Crystal	Symmetry	Case	Theory	Result	measured
TiPtSe2Te2	P3m1	+3% uniaxial strain along [1-100]	rev-vdW-DF2	mean density of states in a window of roughly ±0.2 eV centred on EF 0.497 states/eV per atom; energy difference ΔE with respect to the unstrained lattice 5.382 meV atom⁻¹; longitudinal stress in uniaxial tension (+) or compression (−) 2.372 GPa	-
Sc3IrZn2	I4/mmm, #139	I4/mmm site ordering, fraction of unlike pairs = 67%	PET-OMat-S (machine-learned potential)	bulk modulus 96 GPa	-
Cs4BiAsO5	Cm, #8	-	mBJ	optical transition energy (median) 9.419 eV	-
ZrSn2S6	P-3m1, #164	-	rev-vdW-DF2	average volume per atom 22.8 Å³ per atom	-
TiSn2NbTe8	P3m1	-	rVV10	formation energy -0.25 eV/atom	-
Fe3Sn	Pm-3n	-	r2SCAN	mean density of states in a window of roughly ±0.2 eV centred on EF 0.365 states/eV per atom; DOS spin polarization near EF -38.61 %; largest on-site spin moment 2.826 Bohr magnetons	Fe3Sn (P63/mmc): ordered moment = 2.27 μB (single crystal, for Fe, 2 K, SQUID saturation magnetisation per Fe)
CuV2O6	P-1, #2	+2% axial strain in the [001] direction	PBEsol	calculated band gap 0.55 eV	-
HgCr2O4	I4_1/amd, #141	(100) in-plane biaxial strain of -1%	HSE06	calculated smallest direct gap 3.280 eV; largest on-site spin moment 2.473 Bohr magnetons; energy difference ΔE with respect to the unstrained lattice 1.944 meV atom⁻¹; ⟨σ∥⟩ (tension positive) -2.726 GPa	HgCr2O4 (Fd-3m): ordered moment = 1.74 μB (for Cr, assuming a single magnetic phase, at a low temperature, by neutron diffraction, on a polycrystal)